Simulation summary

GdSc3Cu16Ga4 in P-43m was studied in GGA-PBEsol, where its atomic volume equals 14 Å³/atom.
GdCoSi3 in I4mm was studied in GGA-PBEsol, where its atomic volume equals 15 Å³/atom.
Within HSE, ordered CaMg0.5Hg1.5O3 in C2/m is found to have an atomic volume of 16 Å³/atom.
Within GGA-PBEsol, Al5NP4 in Imm2 is found to have an atomic volume of 18 Å³/atom.
Within SCAN+rVV10, Ti8AgPdZn2 in I4/mmm is found to have an atomic volume of 16 Å³/atom.
SrCa2Ir in Cmcm was studied in DFT-LDA, where its atomic volume equals 28 Å³/atom.
bismuth tribromide in P21/c was studied in r2SCAN+D3(BJ), where its atomic volume equals 36 Å³/atom. In the lab, BiBr3 (C2/m) shows a volume of 36.37 Å³/atom (diffraction).
Sr2CoVO6 in Fm-3m was studied in SG4, where its atomic volume equals 11 Å³/atom.
Within MACE-MPA-0 (machine-learned potential), PdAuAl4 in P4/mmm is found to have an atomic volume of 18 Å³/atom.
Ti2Pd3Au4 in C2/m was studied in PET-MAD-S 1.6 (machine-learned potential), where its atomic volume equals 16 Å³/atom.
Nb8Pd in I4/mmm was studied in BEEF-vdW, where its atomic volume equals 18 Å³/atom.
Cu3NiAl4 in P4/mmm was studied in r²SCAN, where its atomic volume equals 13 Å³/atom.
Within r2SCAN+rVV10, Hf2N2O in P21/m is found to have an atomic volume of 12 Å³/atom.
Within GGA-PBEsol, ordered AgAl0.5Ga0.5Te2 in I-4 is found to have an atomic volume of 30 Å³/atom.
Ti2Nb4Ni9 in Cm was studied in r²SCAN, where its atomic volume equals 13 Å³/atom.
Within HSE06+D3(BJ), YSc2H3I6 in Cm is found to have an atomic volume of 23 Å³/atom.